Computed values

At the LDA level, CdMgZn4O6 (space group Cm, no. 8) shows a harmonic average of the effective mass of holes over crystal directions of 0.467 m₀. According to OFR2, the Sn_{Si} defect in BaCuAlSi2 (space group I-4m2, no. 119) (substituted fraction x = 1/10) has a near-Fermi-level density of states (DOS, window half-width ≈ 0.4 eV) of 0.261 states/eV per atom. At the r²SCAN level, the Zn_{Al} defect in RhPt2CuAl8 (space group P422, no. 89) (substituted fraction x = 1/16) (remark: doubtful: it includes the strain energy of another functional's geometry) shows a substitutional energy of 0.51 eV. According to r²SCAN, cubic CsPbBr3 (space group Pm-3m) has a m_e* of 0.23 m₀. According to HSE, the (100) surface of IrGe (space group Pnma) (8.3 Å film) has a near-Fermi-level density of states (DOS, window half-width ≈ 0.2 eV) of 0.444 states/eV per atom. According to r²SCAN, the (11-20) surface of Ti3Pt2NiGe3 (space group P3m1) (8.2 Å film) has a surface energy of 2.15 J m-2. According to r²SCAN, RbY2TlS4 (space group P-6m2, no. 187) has a ΔE_f of -1.97 eV per atom. At the GGA-PBEsol level, the Mo_{Fe} defect (site 1 of 4) in MnFe4PdNi4 (space group P4mm, no. 99) (Mo doping level: 25%) shows a lattice parameter a of 2.570 Å, a unit-cell edge length c of 17.90 Å, a mean distance between the dopant and its 12 nearest neighbours of 2.613 Å and a volume change per atom of 3.528 %. At the MS-PBEl level, the (010) surface of Ti2NbAl3 (space group Cmmm) (11.9 Å film) shows a near-Fermi-level density of states (DOS, window half-width ≈ 0.2 eV) of 0.707 states/eV per atom. According to EAM (force field), Ta2W5 (space group R-3m, no. 166) has a minimum optical phonon frequency ω_min at the Γ point (imaginary modes negative) of 116.9 cm^-1. At the r²SCAN level, a (100)-oriented In4GaAs2Sb3 surface (space group I-4m2, no. 119) (6.7 Å slab) shows a calculated minimum vertical band gap of 0.359 eV. According to r2SCAN+rVV10, HgZn4S2Te3 (space group R3m, no. 160) has a ΔE_f of -0.54 eV per atom. According to LDA, the Pb_{Mo} defect in MoFe2Al (space group Fm-3m, no. 225) (substituted fraction x = 1/8) (remark: not the ground state) has a near-Fermi-level density of states (DOS, window half-width ≈ 0.4 eV) of 0.966 states/eV per atom, a spin polarisation in the vicinity of the Fermi level of 26.60 %, a net magnetic moment of the simulation cell (spin only) of 5.156 μ_B and a largest local magnetic moment (spin contribution) of 0.482 μ_B. According to HSE, Li4AlGa3Se8 (space group I-4m2, no. 119) has a calculated energy gap of 2.39 eV. At the r2SCAN+rVV10 level, the (11-20) surface of Ti2Fe3Sb2 (space group R3m) (4.2 Å film) (remark: doubtful: it includes the strain energy of another functional's geometry) shows a surface energy of 2.05 J m-2. At the GGA-PBEsol level, rutile HfO2 (space group P42/mnm) (remark: doubtful: two programs disagree under PBEsol) shows an elastic stiffness constant C33 of 473.7 GPa and a Poisson's ratio (Hill) of 0.299. Experimentally, HfO2 (phase not stated) has a Poisson's ratio of 0.25 (bulk value). At the GGA-PBEsol level, Mn2Fe3 (space group C2/m, no. 12) shows a near-Fermi-level density of states (DOS, window half-width ≈ 0.4 eV) of 1.536 states/eV per atom, a spin polarisation in the vicinity of the Fermi level of -0.01 % and a largest local magnetic moment (spin contribution) of 0.817 μ_B. At the r2SCAN0 level, Al4PAs3 (space group P3m1, no. 156) shows a calculated widest DOS gap near the Fermi level E_F of 3.268 eV and a calculated occupied-unoccupied gap of 3.268 eV. At the PET-OMat-S (machine-learned potential) level, La3InSn3 (space group C2/m, no. 12) shows a bulk modulus of 52 GPa. At the PET-MAD-S 1.6 (machine-learned potential) level, Ti8Cd3Cu (space group C2/m, no. 12) shows a Debye temperature Θ_D from the average sound velocity of 339.4 K. At the GGA-PBEsol level, Zn2Ge3O8 (space group C2/m, no. 12) shows a bulk modulus of 161 GPa. According to r²SCAN, the (10-10) surface of HCoO2 (space group R-3m) (6.6 Å film) has a WF of 5.12 eV. According to GGA-PBEsol, PtHg4Cu3 (space group Pmmm, no. 47) has a calculated energy gap of 0.00 eV. According to PET-OMAD-S (machine-learned potential), TaNbMo2C4 (space group Cm) has a formation energy referenced to the Fmm2 phases of Ta3NbC4 and NbMo3C4 of -26.92 meV atom⁻¹. According to PET-OMat-S (machine-learned potential), Sc4C3 (space group I-43d, no. 220) has a bulk modulus of 110 GPa. In experiments on it, the bulk modulus is 157 GPa. At the r²SCAN level, the neutral V_{Nb} defect (site 1 of 2) in ZrNb2N3 (space group R32, no. 155) (48 atoms/cell) shows a mean outward NN displacement Δr around the defect of 0.097 Å and a largest atomic shift in the host crystal of 0.123 Å. According to HSE, Ba8Sr6Ir (space group R-3, no. 148) (remark: doubtful: it includes the strain energy of another functional's geometry) has a ΔE_f of -0.08 eV per atom. At the SCAN level, Cd9Se3Te5S (space group P3) (far pair) (remark: doubtful: it includes the strain energy of another functional's geometry) shows a pair binding energy (negative = bound) of -0.009 eV. At the r²SCAN level, Ag2Hg6BiSbO12 (space group R-3, no. 148) shows a harmonic average of the effective mass of holes over crystal directions of 1.578 m₀, a G_VRH of 22.45 GPa, a polycrystalline Young's modulus (Hill) of 59.27 GPa and a longitudinal acoustic velocity (polycrystalline average) of 3.025 km/s. According to SOGGA, the Li_{Pd} defect (next to 3 In and 9 Pd) in Pd2CuIn (space group P3m1, no. 156) (Li doping level: 12.5%) has a near-Fermi-level density of states (DOS, window half-width ≈ 0.4 eV) of 0.521 states/eV per atom. According to LDA, a (0001)-oriented Ni3Sn4 surface (space group R-3m, no. 166) (8.7 Å slab) has a near-Fermi-level density of states (DOS, window half-width ≈ 0.2 eV) of 0.617 states/eV per atom. According to GGA-PBEsol, a (11-20)-oriented Ca2Au2AsSb surface (space group P3m1, no. 156) (9.0 Å slab) has a mean nearest-neighbor separation of 2.685 Å, a vertical distance between the film's topmost and bottommost nuclei of 7.623 Å and a shortest interatomic distance of 2.451 Å.